According to a Pourbaix diagram (r²SCAN, with tabulated energies of ions and oxides), Hf6BeGe2 (P-62m) (pH: 7) has an aqueous decomposition free energy ΔG_pbx at 1.23 V and pH 7 of 8.92 eV per atom, a mole fraction of constituent elements other than O and H leached or evolved as gas at 1.23 V, pH 7 of 0.00 % and a V(O-containing solid products)/V(parent) at pH 7, E = 1.23 V of 1.6.